First-principles data

Ba1 Br1 H1 O1 [P6_3mc] was studied in PBEsol, where its ε(0) equals 7.4.
CsScTe2 [P63/mmc] was studied in PBEsol (remark: doubtful), where its ε(0) equals 16.2.
In the lab, unstrained Ge1 O2 (P42/mnm) shows a static permittivity of 14.5 (single crystal, in the basal plane, infrared reflectance). Within PBEsol, Ge1 O2 [Pna2_1] (uniaxial [100] strain of +1%, laterally clamped) is found to have an ε(0) of 5.4.
Cl1 I2 Li3 [Imm2] (under biaxial strain of +1.5% in the (001) plane) was studied in r2SCAN, where its ε(0) equals 5.1.
NaInSnF6 [P312] was studied in r2SCAN, where its ε(0) equals 9.4.
Within r²SCAN+D3(BJ), As1 Bi1 Rh2 Ti2 [P-4m2] (remark: doubtful) is found to have an ε(0) of 27.0.
CsRb2KS2 [P-4m2] (+2.4% uniaxial strain along [100]) was studied in PBEsol, where its ε(0) equals 6.8.
At1 P1 Zn2 [I-42d] was studied in PBEsol (remark: doubtful), where its ε(0) equals 13.7.
MgPb4Se5 [C2/m] was studied in PBEsol (remark: doubtful), where its ε(0) equals 77.8.
Al5P2As3 [I-4m2] (+2% biaxial strain in the (110) plane) was studied in PBEsol, where its ε(0) equals 11.3.
Within r2SCAN, Sr2Ag2AsPO8 [Amm2] (-1% uniaxial strain along [010]) is found to have an ε(0) of 11.1.
Within PBEsol, Br5 Ca1 Cl1 Pb2 [Cm] is found to have an ε(0) of 12.7.
Within PBEsol, Cs1 H6 K1 Rb1 Rh1 [P3m1] is found to have an ε(0) of 7.2.
Within PBEsol, Ag2 Mg1 S4 Ti1 [I-42m] is found to have an ε(0) of 11.0.
Within r2SCAN, As1 Au1 Cs1 Rb1 [Ama2] is found to have an ε(0) of 12.3.
Within r2SCAN, Cd1 Lu1 N1 O1 [Pmma] (lattice parameters set to MgLuNO values) (remark: doubtful) is found to have an ε(0) of 12.4.